Simulation summary

Q: What does PET-MAD-S 1.6 (machine-learned potential) give for shandite-type Pd3Pb2S2 (-2% [11-20] uniaxial strain)?
A: The mean atomic volume is 21 Å³/atom.

Q: What does r²SCAN give for marcasite ruthenium diphosphide (+2% [100] uniaxial strain)?
A: The mean atomic volume is 15 Å³/atom.
In the lab, unstrained RuP2 (Pnnm) shows a volume of 14.42 Å³/atom (diffraction).

Q: What does PBE+U give for Eu3CrB7 (Cmcm, no. 63)?
A: The mean atomic volume is 13 Å³/atom.

Task: estimate the PBE result for ZrTaCo6Al4 (Pmm2).
Answer: mean atomic volume 13 Å³/atom

Q: What does PET-OMat-S (machine-learned potential) give for MgCuO2 (P-6m2, no. 187)?
A: The mean atomic volume is 11 Å³/atom.

Q: What does PET-OMat-S (machine-learned potential) give for CaTiAsBr (Pmm2)?
A: The mean atomic volume is 24 Å³/atom.

Task: estimate the PBE result for VNbO4 (Cmmm, no. 65) (ε_biax = +2% in the (100) plane).
Answer: mean atomic volume 12 Å³/atom

Task: estimate the PET-OMat-S (machine-learned potential) result for B2 YRh (Pm-3m).
Answer: mean atomic volume 20 Å³/atom
When it is measured, the volume is 19.77 Å³/atom (diffraction).

Task: estimate the PBE result for Cu3Al5 (Pm, no. 6) (+2% [100] uniaxial strain).
Answer: mean atomic volume 15 Å³/atom

Q: What does MACE-MPA-0 (machine-learned potential) give for Cu4Ag2GaSn (Amm2, no. 38) (ε_biax = -2% in the (010) plane)?
A: The mean atomic volume is 15 Å³/atom.

Q: What does CHGNet 0.3.0 (machine-learned potential) give for Al2PAs (P3m1, no. 156) (ε_biax = +2% in the (0001) plane)?
A: The mean atomic volume is 22 Å³/atom.

Q: What does GFN1-xTB (tight binding) give for SnSiGe2 (R3m, no. 160)?
A: The mean atomic volume is 26 Å³/atom.

Q: What does PET-OMat-S (machine-learned potential) give for zinc chromite (ZnCr2O4) (I41/amd, no. 141) (ε_biax = +2.25% in the (001) plane)?
A: The mean atomic volume is 11 Å³/atom.
As measured, unstrained ZnCr2O4 (Fd-3m) has a volume of 10.32 Å³/atom (298 K, diffraction).

Task: estimate the PBE result for NbSi6C7 (R3m, no. 160).
Answer: mean atomic volume 11 Å³/atom

Task: estimate the LDA result for Cd3ZnS3Se (Pm, no. 6) (+1.5% [010] uniaxial strain).
Answer: mean atomic volume 23 Å³/atom

Task: estimate the PBE result for GeSi5N8 (Pm, no. 6) (ε_biax = +0.75% in the (001) plane).
Answer: mean atomic volume 11 Å³/atom

Q: What does PBE+D3 give for BiSb3SeTe5 (Cm, no. 8)?
A: The mean atomic volume is 33 Å³/atom.

Task: estimate the MACE-MPA-0 (machine-learned potential) result for PtSn4 (P4/nbm).
Answer: mean atomic volume 25 Å³/atom
Measurements on PtSn4 (Ccce) find a volume of 23.39 Å³/atom (diffraction).

Q: What does PET-OMAD-S (machine-learned potential) give for LiBiS2 (P3m1, no. 156) (under an applied pressure of 6 GPa) (remark: doubtful)?
A: The mean atomic volume is 23 Å³/atom.

Task: estimate the PET-OMat-S (machine-learned potential) result for α-PbO2-type SnO2 (Pbcn).
Answer: mean atomic volume 12 Å³/atom
Experimentally, SnO2 (P42/mnm) has a volume of 11.97 Å³/atom (diffraction).

Q: What does PBE give for Ag (Fm-3m) (-1% uniaxial strain along [001])?
A: The mean atomic volume is 18 Å³/atom.
As measured, unstrained Ag (Fm-3m) has a volume of 17.06 Å³/atom (diffraction).

Q: What does LDA give for LiPbAlBi2 (Pmmm) (+2.4% biaxial strain in the (001) plane)?
A: The mean atomic volume is 31 Å³/atom.

Q: What does PBEsol give for zinc tin antimonide (ZnSnSb2) (I-42d, no. 122) (under an applied pressure of 2 GPa)?
A: The mean atomic volume is 30 Å³/atom.

Q: What does PET-OMat-S (machine-learned potential) give for In2BNAs2 (P3m1, no. 156) (under an applied pressure of 4.5 GPa)?
A: The mean atomic volume is 20 Å³/atom.